* monoclinic V2O5 [C2/m], element: O: r2SCAN, with a core hole average O 1s binding energy (core-hole method) 528.55 eV, site-to-site spread in O 1s binding energy (max − min) 1.08 eV
* Fe3Ge [I4/mmm]: r2SCAN net magnetic moment μ 1.92 μ_B/atom; vs measured: Fe3Ge (hexagonal DO19, P63/mmc): saturation moment per atom 1.637 μB (5 K, VSM magnetometry)
* cubic Zr4CoPd4Sn4(100) [P-43m]: r2SCAN+rVV10 surface formation energy 1.82 J m⁻²
* tetragonal Ta4NiH5 [I-4m2]: r2SCAN computed Eg 0.00 eV
* orthorhombic Mn2RhPd2(010) [Cmmm]: r2SCAN vacuum work function 4.81 eV
* monoclinic PbGeO4 [P2/c]: r2SCAN heat of formation -1.36 eV atom⁻¹
* monoclinic Mo3Mn2C [P21]: r2SCAN bulk modulus B 118 GPa
* BeInAl2SiN5 [P21], (20-1) surface: r2SCAN surface formation energy 1.94 J m⁻²
* Th3P4-type Sm3S4(332): r2SCAN surface formation energy 0.72 J m⁻²
* cubic CaVO2 [Fd-3m]: r2SCAN bulk modulus B 150 GPa
* anatase HfO2: the learned potential PET-MAD, at its own relaxed structure and not DFT's volume V after geometry optimisation with a machine-learned force field 14.05 Å3/atom, formation energy ΔEf with structures relaxed and evaluated by a machine-learned interatomic potential -3.757 eV atom⁻¹, ML-potential decomposition energy (negative if stable, all structures relaxed with the same potential) 53 meV per atom; vs measured: HfO2 (P21/c): volume 11.53 Å³/atom (diffraction); HfO2 (monoclinic, P21/c): formation enthalpy -1144.7 kJ/mol (298 K)
* trigonal La3Hf4N3 [P-3]: r2SCAN volume 20.5 Å3/atom
* RaAt2 [Fm-3m]: HSE06 computed smallest direct band-gap energy Eg,dir 3.68 eV, computed SOC-corrected band gap 2.71 eV
* CoAl3O6 [Pc]: r2SCAN modulus of rigidity (G) 166 GPa, elastic modulus 410 GPa
* monoclinic NaCdInBi2 [P2/m]: r2SCAN+rVV10 modulus of rigidity (G) 12 GPa, elastic modulus 30 GPa
* O-form P2O5: r2SCAN bulk modulus B 43 GPa; vs measured: P2O5 (amorphous): bulk modulus 24.8 GPa (293 K)